{"formula": "Ba3Zr2TaO9", "sg": "P-3m1", "case": "F substituting for O (next to 2 Zr), 1 in 18", "xc": "r2SCAN", "substitution energy E_sub [eV]": 0.99}
{"formula": "Al3 Ca1 Fe2", "sg": "Cmcm, orthorhombic", "xc": "PBEsol", "a-axis length [Å]": 9.719, "cell parameter along the b axis [Å]": 8.065, "length of lattice vector c [Å]": 5.075}
{"formula": "YBr3", "case": "neutral Y vacancy in a sheet, 32-atom cell", "xc": "r2SCAN", "ionization energy [eV]": 7.46}
{"formula": "Nb1 O4 W1", "sg": "I4_1md, tetragonal", "case": "W_Nb^{0} defect, 36-atom supercell, referenced to the pure elements", "xc": "r2SCAN", "E_f [eV]": 2.15}
{"formula": "Mg1 N1 O1 Sc1", "sg": "P4/mmm, tetragonal", "xc": "SCAN0", "computed largest energy gap near the Fermi level [eV]": 2.949, "computed electronic gap between occupied and empty levels [eV]": 2.949}
{"formula": "P1 S1 Y1", "sg": "P4/nmm, tetragonal", "xc": "PBEsol", "volume per atom [Å³ per atom]": 18.6}
{"formula": "Ba2 La1 O6 Ru1", "sg": "P-1, triclinic", "xc": "CAM-B3LYP", "remark": "not the ground state", "computed largest energy gap near the Fermi level [eV]": 5.377, "computed electronic gap between occupied and empty levels [eV]": 5.377, "highest spin magnetic moment among all atomic sites [Bohr magnetons]": 1.929, "experiment": "ordered moment 1.96 μB (powder, for Ru, neutron diffraction)"}
{"formula": "Mo1 Rh2", "sg": "Pnma, orthorhombic", "xc": "r2SCAN+D3(BJ)", "formation enthalpy [eV per atom]": -0.26}
{"formula": "LaTaN2O", "sg": "Pbcm", "case": "(010) surface, 8.4 Å film", "xc": "HSE06", "computed band gap Eg [eV]": 2.83, "experiment": "bulk LaTaN2O (phase not stated): optical gap 2.0 eV (powder, diffuse reflectance onset)"}
{"formula": "Fe1 Mn3 Ni9 Pd2", "sg": "Imm2, orthorhombic", "xc": "PET-OMat-S (machine-learned potential)", "volume per atom [Å³ per atom]": 12.0}
{"formula": "H1 La1 O1", "sg": "F-43m, cubic", "case": "(110) slab, 11.9 Å thick layer", "xc": "HSE12s", "CBM depth below vacuum [eV]": 0.85}
{"formula": "Cs3 Rb1 Sb4 Sr4", "sg": "I4mm, tetragonal", "xc": "HSE06", "bulk modulus K [GPa]": 16}
{"formula": "Mn1 Nb3 S6", "sg": "P6_322, hexagonal", "case": "Cd_Mn defect, substitution level 1/4", "xc": "r2SCAN", "a-axis length [Å]": 5.830, "length of lattice vector c [Å]": 12.77, "average bond length at the dopant site (6 nearest neighbors) [Å]": 2.676, "volume change per atom [%]": 1.910}
{"formula": "F8 Ge2 Sn1", "sg": "C2/m, monoclinic", "xc": "r2SCAN+rVV10", "a-axis length [Å]": 9.184, "cell parameter along the b axis [Å]": 7.175, "length of lattice vector c [Å]": 5.093, "crystallographic density Dx [g/cm^3]": 4.249, "average nearest-neighbour interatomic distance [Å]": 1.927, "conventional unit-cell parameter β [deg]": 104.3}
{"formula": "Hf3 Mg5", "sg": "P4/mmm, tetragonal", "xc": "HSEsol", "computed band gap Eg [eV]": 0.00}
{"formula": "Nb2CuC MAX phase", "xc": "PET-OMat-S (machine-learned potential)", "formation enthalpy [eV per atom]": -0.24}